DFT results

Task: estimate the vdW-DF-cx result for InGaS3 (space group R32) (+0.8% biaxial strain in the (0001) plane).
Answer: calculated Eg 0.3 eV
As measured, unstrained InGaS3 (P61) has a band gap of 2.73 eV (imaging spectroscopic ellipsometry).

Q: What does DFT (PBE) give for C14 NbMn2 (-0.5% strain applied along the [11-20] axis)?
A: The electronic DOS in a window of about ±0.4 eV centered on the Fermi energy is 1.465 states/eV per atom, the spin polarization around the Fermi energy is 0.48 %, the maximum site-projected spin moment is 0.577 μ_B, the strain-induced change in total energy is 0.200 meV/atom and the tension-positive uniaxial stress is -0.952 GPa.

Q: What does DFT (PBEsol) give for CePd2Ga2 (space group #129)?
A: The spin polarization around the Fermi energy is 46.74 % and the maximum site-projected spin moment is 0.572 μ_B.

Task: estimate the TPSS result for Ge3SiC2 (space group #156) (at a pressure of 2 GPa).
Answer: electronic DOS in a window of about ±0.2 eV centered on the Fermi energy 0.287 states/eV per atom

Task: estimate the DFT (r2SCAN) result for TiAg3 (space group #221).
Answer: net magnetic moment μ 0.6 μ_B/atom

Q: What does PET-OMAD-S+D3(BJ) (machine-learned potential) give for BiInSe2Te (space group #160)?
A: The formation energy per atom is -0.3 eV atom⁻¹.

Q: What does DFT (PBEsol) give for TaNbO5 (space group #6) (biaxially strained by +1.6% in the (001) plane, cell otherwise fixed)?
A: The strain-induced change in total energy is 11.70 meV/atom and the ⟨σ∥⟩ (tension positive) is 8.301 GPa.

Task: estimate the DFT (PBEsol) result for BAlP2 (space group P-4m2) (+3% shear strain between [110] and [001]) (remark: without LO-TO splitting).
Answer: highest-frequency Γ mode without LO–TO splitting 669 cm-1

Task: estimate the DFT (PBEsol) result for PtCoOSe (space group R3m).
Answer: mean magnitude of the group velocity on the Fermi surface 2.836 10⁵ m/s

Q: What does DFT (PBEsol) give for In2AlP2As (space group #156)?
A: The wavenumber of the lowest-lying optical phonon at the Brillouin zone centre (negative if imaginary) is 44.29 cm-1.

Q: What does DFT (PBE) give for an atomically thin sheet of bismuth thiobromide (BiSBr) (under an in-plane biaxial strain of -1.5%)?
A: The calculated Eg is 1.8 eV.

Q: What does MACE-MPA-0 (machine-learned potential) give for ScIn2AlO6 (space group #146)?
A: The wavenumber of the lowest-lying optical phonon at the Brillouin zone centre (negative if imaginary) is 134.8 cm-1.